Calculated properties

At the r2SCAN level, Zr₂GeN₄ (Pnma) shows a cell volume per atom of 12.8 A^3/atom.
According to r2SCAN, CrGe₄ (Im3̄m) has a cell volume per atom of 18.7 A^3/atom.
At the r2SCAN+rVV10 level, Al2SnO5 (P2/m) shows a cell volume per atom of 10.9 A^3/atom.
At the r2SCAN+rVV10 level, ScSbN (P21/m) shows a cell volume per atom of 17.8 A^3/atom.
At the r2SCAN level, ZrNiCu2 (Pnma) shows a cell volume per atom of 13.9 A^3/atom.
According to r2SCAN+rVV10, Zr3CO4 (Cmcm) has a cell volume per atom of 14.4 A^3/atom.
At the PBEsol level, Cr3Ga (Pm-3n) shows a cell volume per atom of 11.7 A^3/atom. Experimentally, it has a volume of 12.58 Å³/atom (diffraction).
According to r2SCAN, Pt₄Au₅P (Amm2) has a cell volume per atom of 16.4 A^3/atom.
According to r2SCAN+U, barium manganite (Pm3̄m) has a cell volume per atom of 11.9 A^3/atom. In the lab, BaMnO3 (P63/mmc) shows a volume of 13.03 Å³/atom (diffraction).
At the r2SCAN level, MnFeAl₁₀ (P312) shows a cell volume per atom of 14.8 A^3/atom.
According to r2SCAN+rVV10, Ti2VSiP5 (Pnma) has a cell volume per atom of 13.7 A^3/atom.
According to r2SCAN+U, AgCoF₅ (C2/c) has a cell volume per atom of 13.7 A^3/atom. In the lab, it shows a volume of 13.41 Å³/atom (293 K, diffraction).
According to r2SCAN, CaC₂As₂ (P1̄) has a cell volume per atom of 17.9 A^3/atom.
According to r2SCAN+rVV10, BiTa₂S₇ (I4/mcm) has a cell volume per atom of 18.3 A^3/atom.
At the r2SCAN level, NaAgXeO₂ (P1̄) shows a cell volume per atom of 23.4 A^3/atom.
According to r2SCAN, SrMn₂GaAsO₃ (I4mm) has a cell volume per atom of 14.4 A^3/atom.
According to r2SCAN, Nb₇WMn₄Ge₂ (Pmm2) has a cell volume per atom of 15.8 A^3/atom.
At the r2SCAN level, Ag3SnF8 (C222) shows a cell volume per atom of 17.9 A^3/atom.
At the r2SCAN+rVV10 level, Ru3Se5F2 (Cm) shows a cell volume per atom of 16.8 A^3/atom.
According to r2SCAN, Ba2CaY2C3 (P-1) has a cell volume per atom of 30.6 A^3/atom.
According to r2SCAN, CuGaAl₂O₅ (Pmmm) has a cell volume per atom of 11.0 A^3/atom.
At the r2SCAN level, FeIr₄Al₃ (P4/mmm) shows a cell volume per atom of 13.4 A^3/atom.
According to r2SCAN, TcNi2B2 (Imm2) has a cell volume per atom of 9.2 A^3/atom.
At the r2SCAN level, Mo₃Co (Pm3̄n) shows a cell volume per atom of 14.5 A^3/atom.